When MgCd₃Se₄ (space group Amm2, No. 38) (-1.5% uniaxial strain along [100]) is calculated with DFT-PBE, the atomic volume is 29.0 A^3/atom. We ran DFT-PBEsol on CoIr (space group P-3m1) and found that its atomic volume is 12.6 A^3/atom. We ran DFT (LDA) on VCr₃Si₄ (space group R3, No. 146) (+0.8% biaxial strain in the (0001) plane) and found that its density of electronic states g(E) within roughly 0.2 eV on either side of the Fermi level is 0.892 states/eV per atom, its E(ε) − E(0) is 2.008 meV/atom and its mean biaxial stress (tension positive) is 3.277 GPa. We ran MACE-MPA-0+D3(BJ) (machine-learned potential) on a 2D slab of W₂Se₃Te (+2% biaxial strain in its plane) and found that its E(ε) − E(0) is 11.31 meV/atom and its mean in-plane stress (σxx + σyy)/2 (negative in compression) is 2.707 N/m. When InScN₂ (space group P3m1, No. 156) (on the lattice of InAlN2) is calculated with DFT-PBEsol, the ε(0) is 10.9. We ran DFT-PBEsol on Sc₃GaO₆ (space group R3, No. 146) (on the lattice of In3GaO6) and found that its mean distance to the closest neighbouring atom is 2.057 Å and its mean bond length between the Sc site and its 6 nearest neighbours is 2.165 Å. We ran SevenNet-l3i5 (machine-learned potential) on Hg₂PCl (space group R3m, No. 160) and found that its second-order elastic constant C44 is 2.38 GPa. We ran rev-vdW-DF2 on rock-salt ZrN (space group Fm3̄m, No. 225) and found that its density of electronic states g(E) within roughly 0.2 eV on either side of the Fermi level is 0.332 states/eV per atom, its average band velocity magnitude at EF is 10.27 10⁵ m/s, its arithmetic mean of the Voigt and Reuss shear moduli is 155.6 GPa, its Young's modulus (Voigt–Reuss–Hill average) is 388.5 GPa, its second-order elastic constant C11 is 560.1 GPa and its second-order elastic constant C12 is 106.3 GPa. As measured, it has a shear modulus of 157 GPa (cubic rocksalt), a Young's modulus of 510 GPa (fcc), a C11 of 471 GPa (295 K, neutron scattering) and a C12 of 88 GPa (295 K, neutron scattering). When Sb₂Ga₃AlP₆ (space group P1, No. 1) is calculated with PET-OMat-S (machine-learned potential), the atomic volume is 22.2 A^3/atom. When high quartz (SiO₂) is calculated with non-SCC DFTB (tight binding), the lowest zone-center optical phonon frequency (negative if imaginary) is -50.39 1/cm. We ran r2SCAN+D3(BJ) on Y₂ReO₅ (space group P4/n, No. 85) and found that its calculated band gap is 1.18 eV. We ran DFT (LDA) on TaReSe₃Te (space group P3m1, No. 156) and found that its atomic volume is 20.5 A^3/atom. We ran PET-OMat-S (machine-learned potential) on AuAg₃Sn₄ (space group C2/m, No. 12) (remark: doubtful: it relaxed to a cell whose proportions differ from the given one's by over 8%) and found that its bulk modulus B0 is 59 GPa. We ran PET-OMat-S (machine-learned potential) on W₃MoO₁₂ (space group P4, No. 75) (-3% biaxial strain in the (100) plane, other dimensions held) (remark: without LO-TO splitting) and found that its highest Γ-point phonon frequency is 1051 1/cm. When Pt₄S₅Se₃ (space group Cm, No. 8) is calculated with mBJ (remark: doubtful), the electron effective mass m* is 0.44 m_0. When Sc5AlN6 (space group C2/m) (+1% uniaxial strain along [100]) is calculated with MACE-MPA-0 (machine-learned potential), the atomic volume is 11.1 A^3/atom. We ran SCAN on SbS (space group P6₃/mmc, No. 194) and found that its density of electronic states g(E) within roughly 0.2 eV on either side of the Fermi level is 0.442 states/eV per atom and its average band velocity magnitude at EF is 9.006 10⁵ m/s. When a 2D slab of CdBiSbTe₄ is calculated with DFT-PBE, the VBM depth below vacuum is 4.94 eV. When Y₆ScInN₈ (space group C2/m, No. 12) (-1% biaxial strain in the (001) plane) is calculated with DFT-PBEsol, the longest Sc bond length in the first coordination shell is 2.337 Å and the strain along the (001) plane normal is 0.574 %. We ran r2SCAN0+D4 on In₂AsP (space group P4̄m2, No. 115) and found that its calculated Eg^dir is 1.470 eV. When Co2GeSi (space group P21) (-1.5% uniaxial strain along [001]) is calculated with PET-OMat-S (machine-learned potential), the E(ε) − E(0) is 1.880 meV/atom and the uniaxial stress (+ tensile, − compressive) is -3.511 GPa. We ran PBE+D3 on CO₂ (space group C2, No. 5) (-4.5% biaxial strain in the (001) plane) and found that its calculated band gap is 7.76 eV. When SiGe₃ (space group P6̄m2, No. 187) is calculated with DFT-PBEsol, the formation energy per atom is 0.02 eV atom⁻¹. When rutile VO₂ (+1.2% biaxial strain in the (001) plane) is calculated with DFT-PBE, the atomic volume is 10.1 A^3/atom. As measured, unstrained VO2 (P42/mnm) has a volume of 9.77 Å³/atom (diffraction). When Cr₃O₂Se (space group P6̄m2, No. 187) (at 5 GPa) is calculated with DFT-PBEsol (remark: doubtful), the density of electronic states g(E) within roughly 0.4 eV on either side of the Fermi level is 0.841 states/eV per atom, the spin polarization P close to the Fermi level is 46.87 % and the largest local spin magnetic moment μ_spin is 3.219 Bohr magnetons. We ran DFT-PBEsol on AlNO4 (space group P3121) and found that its atomic volume is 9.8 A^3/atom. When orthorhombic YCrO₃ (-1% biaxial strain in the (001) plane) is calculated with DFT-PBE (remark: not the ground state), the largest local spin magnetic moment μ_spin is 2.753 Bohr magnetons, the E(ε) − E(0) is 2.404 meV/atom and the mean biaxial stress (tension positive) is -3.258 GPa. Measurements on unstrained YCrO3 (Pnma) find an ordered moment of 2.96 μB (for Cr, 4.2 K). When a 2D slab of Bi₂Se₂Te (+0.75% biaxial strain in its plane) is calculated with PBE+D3(BJ), the E(ε) − E(0) is 0.867 meV/atom and the mean in-plane stress (σxx + σyy)/2 (negative in compression) is 0.592 N/m. We ran PW91 on PdSi (space group Pmmn, No. 59) (at 8 GPa) and found that its density of electronic states g(E) within roughly 0.2 eV on either side of the Fermi level is 0.245 states/eV per atom and its average band velocity magnitude at EF is 7.274 10⁵ m/s. When MgHgS₂ (space group P4̄m2, No. 115) (-3.6% biaxial strain in the (001) plane) is calculated with DFT-PBEsol (remark: doubtful), the mean high-frequency relative permittivity is 6.427 and the directionally averaged long-wavelength refractive index is 2.535. When HfNb₃N₄ (space group Pmm2, No. 25) is calculated with DFT (LDA), the calculated band gap is 0.00 eV. We ran DFT-PBE on Mg₃FeB₈ (space group Cmmm, No. 65) (+1% biaxial strain in the (001) plane) and found that its atomic volume is 9.1 A^3/atom.